hexagonal BaSr$_2$BPO$_3$ (P6$_3$mc, No. 186) by r2SCAN -> mean electronic relative permittivity 4.471, long-wavelength refractive index (mean over directions) 2.115, birefringence (extraordinary less ordinary index) -0.085
cubic Be$_3$HgTe$_4$ (P$\bar{4}$3m, No. 215), (110) plane strained biaxially by +1.5% by LDA (remark: doubtful) -> mean electronic relative permittivity 9.243, long-wavelength refractive index (mean over directions) 3.040
monoclinic Sr$_2$HfPtO$_6$ (C2/m, No. 12) by r2SCAN+D3(BJ)-ATM -> mean electronic relative permittivity 5.102, long-wavelength refractive index (mean over directions) 2.259
rhombohedral Mg$_3$Nb$_2$O$_8$ (R$\bar{3}$m, No. 166) by LDA -> mean electronic relative permittivity 3.571, long-wavelength refractive index (mean over directions) 1.890, birefringence (extraordinary less ordinary index) 0.040
monoclinic NaSbO$_2$ (sodium antimonite) (C2/c, No. 15) by r2SCAN+D3(BJ)-ATM -> mean electronic relative permittivity 4.084, long-wavelength refractive index (mean over directions) 2.021
ZnMoO4 (P21/c), -1% biaxial strain in the (001) plane by PBEsol -> mean electronic relative permittivity 2.434, long-wavelength refractive index (mean over directions) 1.560
Rb2SeCl4Br2 (I4/mmm) by PBEsol -> mean electronic relative permittivity 3.951, long-wavelength refractive index (mean over directions) 1.988, birefringence (extraordinary less ordinary index) 0.139
rhombohedral YMg$_2$SbO$_6$ (R3, No. 146) by SG4 -> mean electronic relative permittivity 3.793, long-wavelength refractive index (mean over directions) 1.948, birefringence (extraordinary less ordinary index) -0.026
MgCdO2 (I-42d) by AK13 -> mean electronic relative permittivity 3.360, long-wavelength refractive index (mean over directions) 1.833
cubic CaHe$_2$TiF$_6$ (Fm$\bar{3}$m, No. 225) by HLE16 -> mean electronic relative permittivity 1.998, long-wavelength refractive index (mean over directions) 1.413, birefringence (extraordinary less ordinary index) 0.000
KBrI2 (P63/mmc) by r2SCAN -> mean electronic relative permittivity 3.417, long-wavelength refractive index (mean over directions) 1.848
Ga2AlP2As (Imm2), +3% biaxial strain in the (010) plane, other dimensions held by PBEsol (remark: doubtful) -> mean electronic relative permittivity 11.07, long-wavelength refractive index (mean over directions) 3.328
cubic SnS$_2$ (tin disulfide) (Fd$\bar{3}$m, No. 227), applied [001]–[110] shear of +5.4% by PBEsol (remark: doubtful) -> mean electronic relative permittivity 7.382, long-wavelength refractive index (mean over directions) 2.717; vs experiment: unstrained SnS2 (CdI2 type, P-3m1): refractive index = 2.72 (single crystal, at 2100 nm, in the basal plane, 300 K, reflectivity); unstrained SnS2 (P-3m1): electronic permittivity = 7.6 (in the basal plane)
Rb3KBr3ClF4 (Amm2) by r2SCAN -> mean electronic relative permittivity 2.622, long-wavelength refractive index (mean over directions) 1.619
cubic boron arsenide (F$\bar{4}$3m, No. 216), under 3 GPa by AM05 -> mean electronic relative permittivity 9.722, long-wavelength refractive index (mean over directions) 3.118, birefringence (extraordinary less ordinary index) 0.000; vs experiment: BAs (zincblende, F-43m) at ambient pressure: refractive index = 3.29 (298 K)
tetragonal CsKRb$_2$Ag$_4$Te$_4$ (I4mm, No. 107) by HLE16 -> mean electronic relative permittivity 4.556, long-wavelength refractive index (mean over directions) 2.135
trigonal HfZr$_2$SiC$_4$ (P3m1, No. 156) by PBEsol (remark: doubtful) -> mean electronic relative permittivity 15.44, long-wavelength refractive index (mean over directions) 3.929
Ca3PIBr2 (P4/mmm, No. 123), using the Ca3AsIBr2 cell parameters by PBEsol -> mean electronic relative permittivity 5.404, long-wavelength refractive index (mean over directions) 2.325
Ca3WO6 (C2/m), +3% uniaxial strain along [100] by r2SCAN -> mean electronic relative permittivity 4.013, long-wavelength refractive index (mean over directions) 2.003
hexagonal RbICl$_2$ (rubidium dichloroiodide) (P6$_3$/mmc, No. 194) by r2SCAN+D3(BJ) -> mean electronic relative permittivity 2.493, long-wavelength refractive index (mean over directions) 1.579, birefringence (extraordinary less ordinary index) 0.431
monoclinic NaLiAu$_2$F$_8$ (C2/m, No. 12) by r2SCAN -> mean electronic relative permittivity 2.421, long-wavelength refractive index (mean over directions) 1.556
monoclinic Cd$_4$Zn$_2$Se$_5$Te (Cm, No. 8) by PBEsol (remark: doubtful) -> mean electronic relative permittivity 7.953, long-wavelength refractive index (mean over directions) 2.820
cubic CaPo (calcium polonide) (Fm$\bar{3}$m, No. 225) by PBEsol (remark: doubtful) -> mean electronic relative permittivity 8.002, long-wavelength refractive index (mean over directions) 2.829
tetragonal LaLuCu$_2$O$_2$Se$_2$ (P4mm, No. 99), lattice fixed to that of LaLuCu$_2$O$_2$Te$_2$ by r2SCAN+D3(BJ)-ATM (remark: doubtful) -> mean electronic relative permittivity 7.402, long-wavelength refractive index (mean over directions) 2.721
tetragonal CdHgC$_4$N$_4$S$_4$ (I$\bar{4}$, No. 82) by r2SCAN -> mean electronic relative permittivity 3.424, long-wavelength refractive index (mean over directions) 1.850, birefringence (extraordinary less ordinary index) -0.208; vs experiment: refractive index = 1.9814 (single crystal, at 589.3 nm, in the basal plane, 293 K)
monoclinic CdMg$_3$S$_2$Te$_2$ (Pm, No. 6), (001) plane strained biaxially by +0.75% by PBEsol (remark: doubtful) -> mean electronic relative permittivity 5.601, long-wavelength refractive index (mean over directions) 2.367
tetragonal TaAsO$_5$ (P4/n, No. 85) by PBEsol -> mean electronic relative permittivity 4.446, long-wavelength refractive index (mean over directions) 2.108
rhombohedral Tl$_6$WO$_{12}$ (R$\bar{3}$, No. 148), lattice fixed to that of Sc$_6$WO$_{12}$ by r2SCAN+D3(BJ)-ATM (remark: doubtful) -> mean electronic relative permittivity 5.927, long-wavelength refractive index (mean over directions) 2.435
beta′-molybdenum trioxide, (001) plane strained biaxially by +1% by PBEsol (remark: doubtful) -> mean electronic relative permittivity 6.101, long-wavelength refractive index (mean over directions) 2.470; vs experiment: unstrained MoO3 (Pnma): electronic permittivity = 5 (300 K, average over directions), refractive index = 2.3
monoclinic Cd$_3$Al$_3$SbAs$_2$Se$_3$ (Cm, No. 8) by r2SCAN -> mean electronic relative permittivity 7.734, long-wavelength refractive index (mean over directions) 2.781
rhombohedral Na$_4$ZnAs$_2$ (R$\bar{3}$m, No. 166) by PBEsol (remark: doubtful) -> mean electronic relative permittivity 6.519, mean lattice thermal conductivity at 300 K 1.609 W/(m K), lattice thermal conductivity across the c axis at 300 K 1.754 W/(m K), lattice thermal conductivity along the c axis at 300 K 1.319 W/(m K), mean lattice thermal conductivity at 300 K with a single isotope of each element 1.612 W/(m K), long-wavelength refractive index (mean over directions) 2.553
rhombohedral ZnSnBr$_6$ (R$\bar{3}$, No. 148) by PBEsol (remark: doubtful) -> mean electronic relative permittivity 6.408, long-wavelength refractive index (mean over directions) 2.531